DFT results

At the r²SCAN level, GaCuPt2Fe4 (space group #139) shows a bulk elastic modulus of 187 GPa. According to r2SCAN+rVV10, Cr2SeSI2 (space group P21/m) has a bulk elastic modulus of 29 GPa. At the r²SCAN level, Pb8Pd8CoZr8Li (space group #111) shows a bulk elastic modulus of 117 GPa. According to r2SCAN+rVV10, Zr11P4S24 (space group #12) has a bulk elastic modulus of 34 GPa. At the r2SCAN+rVV10 level, Co6MnSc4Si (space group #164) shows a bulk elastic modulus of 128 GPa. At the r2SCAN+U level, FeZnO2 (space group #8) shows a bulk elastic modulus of 118 GPa. At the r²SCAN level, ZnCu (space group #198) shows a bulk elastic modulus of 125 GPa. As measured, ZnCu (Pm-3m) has a bulk modulus of 116.1 GPa (298 K, adiabatic, from single-crystal elastic constants, ultrasonic). At the r²SCAN level, RbLuS2O8 (space group #13) shows a bulk elastic modulus of 37 GPa. At the r2SCAN+U level, orthorhombic CrLaO3 shows a bulk elastic modulus of 185 GPa. Experiment gives it a bulk modulus of 188 GPa (high-pressure neutron powder diffraction at room temperature). At the r2SCAN+rVV10 level, NbMn2 (space group I4/mmm) shows a bulk elastic modulus of 111 GPa. At the r²SCAN level, Au6Pd4V5 (space group #12) shows a bulk elastic modulus of 145 GPa. According to r2SCAN+rVV10, AlSi5B23 (space group #1) has a bulk elastic modulus of 170 GPa.